First-principles data

SmPdZn (P-62m) by r²SCAN => ρ<sub>calc</sub> 8.83 g/cm^3, formation energy with respect to competing phases 9 meV atom⁻¹, total DOS at the Fermi energy 0.66 per eV per atom
Bi<sub>3</sub>ScS<sub>6</sub> (R-3) by AMSET without the carriers' screening of phonons (r2SCAN's bands fitted to HSE06's, with spin-orbit coupling) => Seebeck coefficient calculated with AMSET at 600 K and a hole concentration of 10¹⁹ cm⁻³ 524 μV/K, polar optical phonon scattering rate of holes in the pure crystal at 600 K 360.2 per ps, Fröhlich scattering fraction for holes in the impurity-free crystal at 600 K 93 %, electrical conductivity σ computed with AMSET for 10¹⁹ cm⁻³ hole doping at 600 K 3 S/cm
LiTaSiO<sub>5</sub>(110) slab (P2<sub>1</sub>/c) by r²SCAN => γ<sub>surf</sub> 1.2 J/m2
BaIrGa<sub>6</sub> (P4/mmm) by r2SCAN, for the best-conducting or the mean polarisation => lowest plasmon energy for the electric field along the most conductive direction or averaged over directions 12.81 eV
Cs<sub>2</sub>KMoBr<sub>6</sub> (Fm-3m) by r2SCAN+U+rVV10 => largest site-resolved magnetic moment 2.30 Bohr magnetons, μ_0M_s 0.00 T, energetic preference for ferromagnetism over the lowest-lying alternative ordering -2 meV per magnetic atom
Li<sub>2</sub>CdSnS<sub>4</sub> (Pmn2<sub>1</sub>) by HSE06 => calculated bandgap energy 3.1 eV [lab value: band gap = 3.26 eV (orthorhombic)]
Ru2FeSn (Fm-3m) by r²SCAN => volume 15 Å³/atom [lab value: volume = 14.91 Å³/atom (diffraction)]
Sc3AlC4 (Cm), spin-orbit: if heavy by isotropic Eliashberg theory in r2SCAN => T<sub>c</sub> (isotropic Migdal–Eliashberg) 0.0 K